DFT results

| Formula | Space group | Functional | Result | expt. |
|---|---|---|---|---|
| Ni6AlSi | P4/mmm | r2SCAN meta-GGA | maximum atomic magnetic moment μ_max 0.26 Bohr magnetons; magnetization 0.17 T; spin polarization ratio at the Fermi energy (absolute value) 72 %; ferromagnetic stabilization energy relative to the lowest competing magnetic order 11 meV per magnetic atom | - |
| AlSi5B23 | P1 | the RPA on formation and cohesion (on r2SCAN's orbitals) | energy of formation from the elements within the RPA -0.02 eV/atom; cohesive energy E_coh from ACFDT-RPA 5.34 eV/atom | - |
| NiHf2O5 (nickel hafnium oxide) | P-1 | r2SCAN+U | mean atomic volume 11.0 Å³ per atom | - |
| HgCd4S5 | I-4 | HSE06 hybrid DFT | calculated Eg 1.77 eV | - |
| C2N2Se2 | P2_12_12_1 | r2SCAN+rVV10 | mean atomic volume 20.2 Å³ per atom | volume 21.17 Å³/atom (125 K, diffraction) |
| BaCr2TiO6 (barium chromium titanium oxide) | Cmcm | r2SCAN+U | calculated minimum direct band gap 2.98 eV | - |
| Sr3MoTe5 (strontium molybdenum telluride) | Amm2 | r2SCAN meta-GGA | mean atomic volume 36.2 Å³ per atom | - |
| Ag2ZnI4 (silver zinc iodide) | I-4 | r2SCAN meta-GGA | bulk modulus K 17 GPa | - |
| Mn6TeO12 | R-3 | HSE06 hybrid DFT | calculated minimum direct band gap 2.18 eV | - |
| VGaSi2 (vanadium gallium silicide) | P4/nmm | r2SCAN meta-GGA | ρ 5.26 g/cm^3; formation energy with respect to competing phases 108 meV/atom; atomisation energy per atom 4.45 eV/atom; density of states at the Fermi level 0.38 per eV per atom | - |
| SnGeSeS | P2_1/m | r2SCAN+rVV10 | ΔHf -0.36 eV/atom | - |
| PNO5 | Pmna | r2SCAN+rVV10 | mean atomic volume 13.3 Å³ per atom | - |